Computed values

CsRbBr2 in P4/mmm, m/n superlattice, m = 1, n = 1; PET-MAD-S 1.6+D3(BJ) (machine-learned potential); volume: 37 Å³ per atom
wurtzite HgSe in P63mc; PET-OMAD-S+D3(BJ) (machine-learned potential); volume: 28 Å³ per atom; vs measured: HgSe (F-43m): volume = 28.07 Å³/atom (diffraction)
In2Al2SbAsP2 in Pmm2, m/n superlattice, m = 2, n = 2; PET-OMat-S (machine-learned potential); volume: 26 Å³ per atom
Ba2TaSnO6 in P4/mmm, m/n superlattice, m = 1, n = 1; GGA-PBEsol; volume: 14 Å³ per atom
Th2N2BrCl in P4mm, m/n superlattice, m = 1, n = 1; r²SCAN; volume: 21 Å³ per atom
Ta3Nb3As2P4 in Pmm2, m/n superlattice, m = 2, n = 2; SevenNet-0 (machine-learned potential); volume: 17 Å³ per atom
CdZnSeS in Pmm2, m/n superlattice, m = 1, n = 1; Stillinger-Weber (force field); volume: 24 Å³ per atom
Cd2ZnHgS2Se2 in Pm, m/n superlattice, m = 2, n = 2; Stillinger-Weber (force field); volume: 25 Å³ per atom
NbWRe in Cmmm, 1 + 1 superlattice; MACE-MPA-0 (machine-learned potential); volume: 16 Å³ per atom
Sc2TaNbO8 in P2, m/n superlattice, m = 1, n = 1; MACE-MPA-0 (machine-learned potential); volume: 12 Å³ per atom
K2ClI in R-3m; LDA; volume: 34 Å³ per atom
Pt in Fm-3m; TPSS; volume: 15 Å³ per atom; vs measured: volume = 15.08 Å³/atom (diffraction)
InGaO3 in R3c; SevenNet-l3i5 (machine-learned potential); volume: 12 Å³ per atom; vs measured: InGaO3 (P63/mmc): volume = 11.42 Å³/atom (diffraction)
In4Ga2Sb3As3 in Pmn21, 2 + 2 superlattice; GGA-PBE; volume: 31 Å³ per atom
Sn4S2SeTe in Pm; GGA-PBEsol; volume: 26 Å³ per atom
tetragonal WSi2 in I4/mmm; GGA-PBE; volume: 14 Å³ per atom; vs measured: volume = 13.48 Å³/atom (diffraction)